AlGa2BAs4 (space group Cm, monoclinic), S dopant on an As site (S(As)) (site 1 of 4), 1 in 36; mBEEF; calculated widest gap near the Fermi level 1.032 eV; calculated gap between filled and empty levels 0.000 eV
CaMgS2, (001) film, about 8 Å thick (on the ordered crystal's own axes), with Mn for the outermost Mg; PBEsol; mean distance to the nearest neighbour 2.516 Å; height between the outermost atoms 5.607 Å; distance from a replaced site to the nearest atom of the rest of the film 2.381 Å
FeAsO4 (space group Pmn21, orthorhombic); HSE06 (remark: not the ground state); calculated widest gap near the Fermi level 3.033 eV; calculated gap between filled and empty levels 3.033 eV; largest spin moment on one atom 4.260 μB [observed: FeAsO4 (P21/c): ordered moment = 4.01 μB (for Fe, 4.2 K, time-of-flight neutron powder diffraction)]
Fe2Co2PtNi (space group P-3m1), (10-10) surface, 3.5 Å film; r2SCAN; net magnetic moment 1.89 μB per atom
Mn2GeBr6 (space group C2/m, monoclinic), Cu dopant on a Mn site (Cu(Mn)), 1 in 8; r2SCAN+rVV10; substitution energy 2.72 eV
RhNi4Cu4 (space group I4/mmm), (001) surface, 5.3 Å film; WC; net magnetic moment 0.39 μB per atom
AgNiCoSb4 (space group C2/m, monoclinic); PBEsol; calculated band gap 0.00 eV
In5P4As (space group R-3m), (11-20) surface, 5.8 Å film; HSE06; calculated band gap 0.00 eV
ordered SrZnGe0.5Sn0.5(11-20) (space group P-6m2, hexagonal), 8.9 Å film; PBEsol; calculated band gap 0.16 eV
Ti3C2As (space group P63/mmc, hexagonal), neutral missing Ti atom (V(Ti)) (6-fold site), 48-atom cell, from the pure elements; PBEsol; formation energy 7.58 eV
In4Al4P5Sb3 (space group Pm), neutral Sb-on-P antisite (site 5 of 5), 64-atom cell; r2SCAN; mean outward shift of the defect site's first shell of neighbours 0.208 Å; largest shift of a host atom 0.227 Å
MoSi2-type AlAu2 (space group I4/mmm, tetragonal), Ga dopant on an Al site (Ga(Al)), 1 in 16; r2SCAN+SOC (remark: doubtful: it includes the strain energy of another functional's geometry); substitution energy 0.84 eV